Crystal	Space group	System	measured	Functional	Result
cerium vanadate	I4_1/amd	-	volume = 14.83 Å³/atom (diffraction)	optB88-vdW	volume per atom 15 Å^3/atom
ZrAu2	I4/mmm	-	-	r2SCAN0	net magnetic moment μ 0.0 Bohr magnetons per atom
cubic cadmium sulphide	F-43m	-	a = 5.82 Å (zincblende, 300 K)	BEEF-vdW	a-axis lattice constant 5.967 Å
ε-iron monosilicide	-	-	FeSi (phase not stated): saturation moment per atom = 0.1 μB (5 K, disordered alloy, per Fe atom, magnetisation measurements)	vdW-DF-cx	net magnetic moment μ 0.0 Bohr magnetons per atom
cubic scandia	-	single point on the r2SCAN geometry	band gap = 6.0 eV (approximate)	HISS	computed direct gap E_g^dir 6.62 eV
pyrite cobalt disulfide	-	-	-	PBE+U	polycrystalline shear modulus G 38.7 GPa; tensile modulus (isotropic) 101 GPa; orientation-averaged Poisson's ratio 0.310; C11 114 GPa; C12 76.2 GPa; C13 76.2 GPa
CuSiO3·H2O	R-3	-	-	r2SCAN+U	polycrystalline shear modulus G 44.2 GPa; tensile modulus (isotropic) 115 GPa; orientation-averaged Poisson's ratio 0.305; C11 159 GPa; C12 73.4 GPa; C13 61.6 GPa
Cs2PdSe8	I41/acd	-	-	RPBE	formation energy per atom -0.5 eV/atom